Within r²SCAN+D3(BJ), P substituting for S (site 2 of 4) in HfZr3S4Se4 (space group P1) (1 in 8) is found to have a lattice constant a of 3.722 Å, a lattice constant b of 6.435 Å, a lattice constant c of 12.47 Å, a mean distance from the doped site to its 3 nearest neighbours of 2.579 Å and a change in volume per atom of -1.266 %. tetragonal BeCu₂I₄ (space group I-42m) was studied in r2SCAN, where its lattice constant a equals 6.057 Å and its lattice constant c equals 11.33 Å. Within r2SCAN, Au substituting for Sn in chalcopyrite ZnSnAs2 (space group I-42d) (10% Au) is found to have a lattice constant a of 5.843 Å, a lattice constant c of 11.73 Å, a mean distance from the doped site to its 4 nearest neighbours of 2.511 Å and a change in volume per atom of -1.020 %. In the lab, Mg2C3 (C2/m) shows a = 4.831, b = 4.7 Å (synchrotron powder X-ray diffraction, on the paper's own axes). Within HSE06, monoclinic magnesium sesquicarbide (space group C2/m) is found to have a lattice constant a of 4.782 Å, a lattice constant b of 4.665 Å, a lattice constant c of 5.010 Å and a β of the conventional cell of 104.5 °. Within HSE06, Cs2SnHgBr6 (space group R-3) is found to have a lattice constant a of 8.114 Å, a lattice constant c of 19.73 Å, a density of 4.715 g/cm³, a mean distance to the nearest neighbour of 3.034 Å and a shortest distance between two atoms of 2.823 Å. A Pt dopant on a Zn site in chalcopyrite zinc silicon arsenide (on 1 of 10 sublattice sites) was studied in HSE06, where its lattice constant a equals 5.676 Å, its lattice constant c equals 10.73 Å, its mean distance from the doped site to its 4 nearest neighbours equals 2.426 Å and its change in volume per atom equals -0.265 %. Within r2SCAN, Te substituting for Zn in Cu2ZnSiS4 (space group Pmn21) (1 in 4) is found to have a lattice constant a of 7.444 Å, a lattice constant b of 6.449 Å, a lattice constant c of 6.185 Å, a mean distance from the doped site to its 4 nearest neighbours of 2.814 Å and a change in volume per atom of 3.605 %. A Se dopant on a N site in 2H β-CuCNS (on 1 of 8 sublattice sites) was studied in r2SCAN, where its lattice constant a equals 3.794 Å, its lattice constant c equals 11.11 Å, its mean distance from the doped site to its nearest neighbour equals 1.706 Å and its change in volume per atom equals 2.168 %. TaPd6Zn (space group P4/mmm) was studied in r2SCAN, where its lattice constant a equals 3.923 Å and its lattice constant c equals 7.733 Å. Within r2SCAN, a Ge dopant on a C site (next to 6 Zr) in trigonal HfZr₃Al₂C₂ (space group P3m1) (on 1 of 8 sublattice sites) is found to have a lattice constant a of 3.355 Å, a lattice constant c of 14.55 Å, a mean distance from the doped site to its 6 nearest neighbours of 2.501 Å and a change in volume per atom of 3.179 %. Experimentally, Cu2ZnSnSe4 (I-42m) has a = 5.688, c = 11.401 Å (powder XRD). stannite-type CZTSe was studied in r2SCAN, where its lattice constant a equals 5.695 Å and its lattice constant c equals 11.41 Å. Within PBEsol, Sr substituting for Tb in Ba3Tb2O5Cl2 (space group I4/mmm) (1 in 4) is found to have a lattice constant a of 4.422 Å, a lattice constant c of 24.76 Å, a mean distance from the doped site to its 5 nearest neighbours of 2.328 Å and a change in volume per atom of 1.190 %.